Within PET-MAD-S 1.6 (machine-learned potential), Co3S4 in Fd-3m (-1% biaxial strain in the (001) plane) is found to have a V/N of 13.9 Å3/atom. In the lab, unstrained Co3S4 (Fd-3m) shows a volume of 14.91 Å³/atom (diffraction).

Within DFT (PBE), Zr4Nb2C3N3 in P-3m1 (+3.6% uniaxial strain along [11-20]) is found to have an average DOS within approximately ±0.4 eV of the Fermi level of 0.298 states/eV per atom.

Within SevenNet-0 (machine-learned potential), corundum-type In<sub>2</sub>O<sub>3</sub> is found to have a relative energy vs. the Pbca polymorph of -11.70 meV atom⁻¹.

Within DFT (PBE), Cl3 Cs2 I3 Sn1 in R3m, #160 is found to have a theoretical bandgap of 0.98 eV.

rock-salt ZrN in Fm-3m, #225 was studied in r2SCAN meta-GGA, where its V/N equals 12.1 Å3/atom. Experiment gives ZrN (Fm-3m) a volume of 11.99 Å³/atom (diffraction).

Cl1 Ni3 P1 Y2 in R3m, #160 (uniaxial strain ε = -2% along [0001]) was studied in DFT-LDA, where its average DOS within approximately ±0.2 eV of the Fermi level equals 0.526 states/eV per atom.

As3 In4 P1 in Cmm2, #35 was studied in DFT (PBE) (remark: without LO-TO splitting), where its ω<sub>max</sub>(Γ) equals 294 cm^-1.

L13 Pt<sub>3</sub>Cu (in the unit cell of Pt<sub>3</sub>Pd) was studied in DFT (PBEsol), where its average nearest-neighbor distance equals 2.753 Å and its mean Cu-site bond distance (CN = 12) equals 2.759 Å.